A silicon substitutional on oxygen (site 1 of 4) in Ba2ZnO3 (space group C2/c) (substitution level 1/12) was studied in GAM, where its computed largest eigenvalue gap in the neighborhood of the Fermi level equals 1.069 eV and its computed HOMO-LUMO gap equals 1.069 eV.
A mercury substitutional on lithium (next to 6 Cl) in ordered LiCl0.75Br0.25 (space group Pm-3m) (substitution level 1/16) was studied in r2SCAN0, where its computed largest eigenvalue gap in the neighborhood of the Fermi level equals 3.056 eV, its computed HOMO-LUMO gap equals 2.026 eV, its total magnetic moment per cell equals 1 Bohr magnetons and its maximum local spin moment equals 0.473 Bohr magnetons.
A sulfur substitutional on oxygen in pyrite-type PbO2 (substitution level 1/32) was studied in HISS, where its computed largest eigenvalue gap in the neighborhood of the Fermi level equals 0.449 eV and its computed HOMO-LUMO gap equals 0.449 eV. As measured, undoped PbO2 (β, P42/mnm) has an optical gap of 1.7 eV.
Within hybrid DFT (HSE06), Pb substituting for In (site 1 of 2) in HgIn2Se2Te2 (space group C2) (1 in 10) (remark: doubtful) is found to have a computed largest eigenvalue gap in the neighborhood of the Fermi level of 0.443 eV and a total magnetic moment per cell of 1 Bohr magnetons.
Hg3Zn2Te5 (space group Cm) was studied in r2SCAN0, where its computed largest eigenvalue gap in the neighborhood of the Fermi level equals 1.462 eV and its computed HOMO-LUMO gap equals 1.462 eV.
Within DFT (PBEsol), a cadmium substitutional on silver in Ag2GeS3 (space group Cmc2_1) (25% Cd substitution) is found to have a computed largest eigenvalue gap in the neighborhood of the Fermi level of 0.859 eV and a computed HOMO-LUMO gap of 0.000 eV. When undoped Ag2GeS3 (Cmc21) is measured, the band gap is 1.98 eV (optical absorption edge).
A neutral Al interstitial in CdAl4P4Se (space group R3m) (40-atom cell) was studied in hybrid DFT (HSE06), where its computed largest eigenvalue gap in the neighborhood of the Fermi level equals 0.700 eV and its computed HOMO-LUMO gap equals 0.000 eV.
Te substituting for Se in HfZr3S6Se2 (space group P2/m) (12.5% Te) was studied in HISS+SOC, where its computed largest eigenvalue gap in the neighborhood of the Fermi level equals 1.211 eV and its computed HOMO-LUMO gap equals 1.211 eV.
Within hybrid DFT (HSE06), Li3UO4 (space group I4/mmm) (remark: doubtful) is found to have a computed largest eigenvalue gap in the neighborhood of the Fermi level of 3.438 eV.
Within hybrid DFT (HSE06), a fluorine substitutional on oxygen (site 4 of 12) in BaPdI4O12 (space group P1) (4.17% F substitution) is found to have a computed largest eigenvalue gap in the neighborhood of the Fermi level of 1.752 eV, a computed HOMO-LUMO gap of 1.752 eV and a total magnetic moment per cell of 1 Bohr magnetons. When undoped BaPdI4O12 (P1) is measured, the band gap is 1.97 eV (UV-vis diffuse reflectance).
Within RS-DDH, a cesium substitutional on potassium in cubic K2MnF6 (substitution level 1/8) is found to have a computed largest eigenvalue gap in the neighborhood of the Fermi level of 8.362 eV, a computed HOMO-LUMO gap of 8.362 eV, a total magnetic moment per cell of 12 Bohr magnetons and a maximum local spin moment of 2.701 Bohr magnetons.
Within optB88-vdW, KRhSe2 (space group R3m) is found to have a computed largest eigenvalue gap in the neighborhood of the Fermi level of 0.797 eV and a computed HOMO-LUMO gap of 0.797 eV.